[PBEsol] Au (gold): V/N = 17.0 Å3/atom; vs experiment: volume = 16.96 Å³/atom (diffraction)
[PET-OMat-S (machine-learned potential)] VNb3C2N2 (#8): VRH shear modulus G = 165.9 GPa, Young's modulus (Voigt–Reuss–Hill average) = 419.2 GPa, ν_H = 0.263, longitudinal acoustic velocity (polycrystalline average) = 8.413 km/s, transverse sound velocity v_t of the polycrystalline aggregate = 4.770 km/s, θ_D^el = 712.9 K
[LDA] 3R-indium(II) selenide: bulk modulus B_0 = 29 GPa; vs experiment: bulk modulus = 24 GPa (3-layer polytype, single crystal, single-crystal X-ray diffraction under pressure)
[PET-OMat-S (machine-learned potential)] PbZn2N2 (P2/m): lowest zone-centre optic mode frequency (negative when imaginary) = -237.6 cm-1
[PBE+D3(BJ)] Sn2GeSiO8 (#6), +1% isotropic strain within the (001) plane: V/N = 10.7 Å3/atom
[r2SCAN] BiTiBaNaO6 (#216), under 12 GPa pressure: lattice parameter along the a axis = 7.918 angstrom, volumetric mass density = 6.867 g/cm³, mean nearest-neighbour distance = 2.107 angstrom, smallest first-neighbour distance of sodium = 2.800 angstrom, largest Na–ligand distance in the first coordination shell = 2.800 angstrom, volumetric change = -6.440 %
[r2SCAN+rVV10] Ca5Cl2Br8 (#85): V/N = 27.0 Å3/atom
[r2SCAN] KNaH4N2 (Pm), at 1.5 GPa (remark: doubtful): hole conductivity effective mass (directional harmonic mean) = 1.292 m_0